Calculated properties

hybrid DFT (HSE06) predicts that the (110) facet of HgGeSb2 [I-42d] (film thickness 4.5 Å) has a theoretical band gap E_g of 0.81 eV.
HSE06+D3(BJ) predicts that WTe2 [Pnma] has a theoretical band gap E_g of 0.00 eV. As measured, WTe2 (6-layer polytype, Pmn21) has a band gap of 0.03 eV (film, doped, 2 layers, 10 K, ARPES).